PBE predicts that MnFe$_{4}$Co$_{3}$ [No. 6] has a net magnetization of 2.17 μ_B/atom. WC gives Pb$_{3}$SnRu$_{2}$O$_{9}$ [No. 123] a net magnetization of 0.22 μ_B/atom. r²SCAN gives Li$_{2}$MoFe$_{3}$O$_{8}$ [No. 36] a net magnetization of 0.29 μ_B/atom. PBE gives Y$_{3}$Mn$_{2}$Sn$_{2}$ [No. 57] a net magnetization of 0.71 μ_B/atom. PBEsol+U gives europium(II) sulfide [No. 225] a net magnetization of 3.50 μ_B/atom. Measurements on EuS (Fm-3m) find a saturation moment per atom of 3.5 μB (fcc). PBEsol gives FePt$_{2}$Ni$_{9}$ [No. 123] (+1% isotropic strain within the (110) plane) a net magnetization of 0.76 μ_B/atom. LDA gives BaMnAsCl [No. 8] (+2.4% isotropic strain within the (001) plane) a net magnetization of 0.00 μ_B/atom. PBEsol gives HoAgS$_{2}$ [No. 141] a net magnetization of 0.96 μ_B/atom. r²SCAN predicts that NiZnGe$_{2}$O$_{6}$ [No. 15] has a net magnetization of 0.20 μ_B/atom. LDA predicts that a sheet of CrSe2 (+4% uniaxial strain in its plane, at right angles to a shortest lattice vector, other dimensions held) has a net magnetization of 0.70 μ_B/atom. PBEsol gives Mn$_{3}$Ag$_{2}$Cu$_{5}$ [No. 123] (lattice fixed to that of Mn$_{3}$Ag$_{2}$Zn$_{5}$) a net magnetization of 1.11 μ_B/atom. PBE predicts that CaNiOS [Pmmm] has a net magnetization of 0.23 μ_B/atom. PBEsol predicts that MnFe$_{2}$Pt$_{4}$Ni$_{5}$ [No. 25] (+3% strain along the [100] axis, no transverse cell relaxation) has a net magnetization of 1.19 μ_B/atom. PBEsol predicts that Fe$_{5}$Co$_{4}$Ni [No. 123] (lattice fixed to that of Fe$_{5}$Co$_{4}$Pt) has a net magnetization of 2.12 μ_B/atom. Experimentally, unstrained Fe5Co4Ni (alloy, Im-3m) has a saturation moment per atom of 2.126 μB (300 K, VSM saturation at room temperature). vdW-DF-C09 gives Mn$_{3}$Ni$_{3}$Sn$_{2}$ [No. 38] (-1.2% isotropic strain within the (001) plane) a net magnetization of 0.83 μ_B/atom. Measurements on unstrained Ni1.5Mn1.5Sn (alloy, Fm-3m) find a saturation moment per atom of 1 μB (3 K, SQUID M(H) extrapolated from 7 T to zero field). PBEsol gives RuCoNi2Al5 [Pmm2] (at 16 GPa) (remark: doubtful) a net magnetization of 0.09 μ_B/atom.